{"formula": "B₂AsP", "sg": "P3m1", "case": "superlattice period 2 + 2", "xc": "GFN1-xTB (tight binding)", "theoretical band gap [eV]": 2.30}
{"formula": "Bi4P2Se3", "sg": "P-3m1", "xc": "r²SCAN+D4", "theoretical band gap [eV]": 0.56}
{"formula": "KSnAs", "sg": "P3m1", "experimental value": "KSnAs (P63mc): band gap = 0.65 eV (powder, diffuse reflectance)", "xc": "DFT-LDA", "theoretical band gap [eV]": 0.43}
{"formula": "NaIn₂GaBr₄", "sg": "P2/m", "xc": "GW (G0W0@r²SCAN)", "theoretical band gap [eV]": 2.45}